First-principles data

We ran HSE06+D3 on hexagonal Xe (space group P6₃/mmc, no. 194) and found that its mean atomic volume is 71.8 A^3/atom. We ran rigid-ion Morse (force field) on BaSrTi2O6 (space group P4mm) (remark: doubtful) and found that its mean atomic volume is 12.4 A^3/atom. We ran PBEsol on orthorhombic FePtPdNi (space group Pmm2, no. 25) ((100) biaxial strain, ε = -1.2%) and found that its mean atomic volume is 12.9 A^3/atom. We ran PBEsol on orthorhombic Hf₃NbCN₂ (space group Imm2, no. 44) ([001] axis strained uniaxially by -0.5%) and found that its mean atomic volume is 12.9 A^3/atom. We ran rVV10 on monoclinic C₂H₂Cl₄ (space group P2₁/c, no. 14) (P = 1 GPa) and found that its mean atomic volume is 16.3 A^3/atom. When hexagonal Sc₂S (space group P6₃mc, no. 186) (P = 3 GPa) is calculated with PBEsol, the mean atomic volume is 19.2 A^3/atom. As measured, PbS (Fm-3m) at ambient pressure has a volume of 26.15 Å³/atom (diffraction). When PbS (space group Pm-3m) (at 1.5 GPa) is calculated with PBEsol+D3, the mean atomic volume is 22.0 A^3/atom. We ran PBEsol on orthorhombic IrIn₂ (space group Fddd, no. 70) ((001) biaxial strain, ε = -1.5%) and found that its mean atomic volume is 19.3 A^3/atom. When Sc4InAl2N7 (space group R-3m) (at 3 GPa) is calculated with r2SCAN, the mean atomic volume is 10.6 A^3/atom. When CoPt4Ni3 (space group I4/mmm) is calculated with TPSS, the mean atomic volume is 13.1 A^3/atom. When Y5PAs4 (space group Immm) (+2.4% biaxial strain in the (001) plane) is calculated with PET-OMat-S (machine-learned potential), the mean atomic volume is 25.2 A^3/atom. When monoclinic Bi₂AlS₄I (space group C2/m, no. 12) ((001) biaxial strain, ε = -2%) is calculated with r2SCAN, the mean atomic volume is 25.9 A^3/atom. When hexagonal Sc₃Ir₂Ag₃ (space group P6̄2m, no. 189) is calculated with r2SCAN, the mean atomic volume is 18.4 A^3/atom. We ran r2SCAN+D3(BJ) on trigonal Nb₂W₂S₇Te (space group P3m1, no. 156) and found that its mean atomic volume is 19.4 A^3/atom. We ran r2SCAN on trigonal Hg₂CdSeTe₂ (space group P3m1, no. 156) and found that its mean atomic volume is 33.3 A^3/atom. When orthorhombic Ba₂ZnGa (space group Imm2, no. 44) is calculated with PET-OMat-S (machine-learned potential), the mean atomic volume is 32.6 A^3/atom. When cubic HfPdRuGa (space group F4̄3m, no. 216) is calculated with r2SCAN, the mean atomic volume is 15.6 A^3/atom. We ran EAM (force field) on W3MoCu2Al10 (space group P4/mmm) (-1% biaxial strain in the (001) plane) and found that its mean atomic volume is 16.1 A^3/atom. Measurements on Rh (Fm-3m) find a volume of 13.75 Å³/atom (diffraction). When Rh (space group R-3m) is calculated with GFN1-xTB (tight binding), the mean atomic volume is 14.3 A^3/atom. When Ru3Ga (space group Fm-3m) is calculated with r2SCAN, the mean atomic volume is 14.0 A^3/atom. As measured, unstrained Ta2VO6 (P42/mnm) has a volume of 11.05 Å³/atom (diffraction). When Ta2VO6 (space group P42/mnm) (-1% biaxial strain in the (100) plane) is calculated with r2SCAN (remark: not the ground state), the mean atomic volume is 11.5 A^3/atom. When cubic LuCu₆O₈ (space group Fm3̄m, no. 225) is calculated with SevenNet-l3i5 (machine-learned potential), the mean atomic volume is 13.3 A^3/atom. In experiments on C5H10N2O6 (P21) at ambient pressure, the volume is 9.01 Å³/atom (80 K, diffraction). We ran HSE06+D3(BJ) on monoclinic C₅H₁₀N₂O₆ (space group P2₁, no. 4) (P = 6 GPa) and found that its mean atomic volume is 7.3 A^3/atom. When Mg6Zn3HgS2Te8 (space group Cm) (+2% biaxial strain in the (100) plane) is calculated with r2SCAN, the mean atomic volume is 31.1 A^3/atom. When orthorhombic Ga₄BPAs₄ (space group Imm2, no. 44) is calculated with r2SCAN, the mean atomic volume is 20.3 A^3/atom. We ran HSE06 on orthorhombic Ti₂V₄Pd₃ (space group Fmm2, no. 42) and found that its mean atomic volume is 14.5 A^3/atom. When tetragonal ordered Nb₀.₈Ta₀.₂C (space group I4/m, no. 87) is calculated with r2SCAN+SOC, the mean atomic volume is 11.2 A^3/atom. We ran r2SCAN on trigonal Sb₂Ga₂P₃As (space group P3m1, no. 156) and found that its mean atomic volume is 26.5 A^3/atom. When cubic SrNiYTaO₆ (space group F4̄3m, no. 216) is calculated with SCAN+rVV10, the mean atomic volume is 12.0 A^3/atom. When Ta6W5Nb (space group Immm) (-1% biaxial strain in the (001) plane) is calculated with PET-OMAD-S (machine-learned potential), the mean atomic volume is 16.6 A^3/atom. We ran PBEsol on monoclinic Si₅S₆ (space group C2/m, no. 12) ([100] axis strained uniaxially by +0.8%) and found that its mean atomic volume is 17.0 A^3/atom. When BaGa2Al2O7 (space group R32) is calculated with r2SCAN, the mean atomic volume is 18.2 A^3/atom.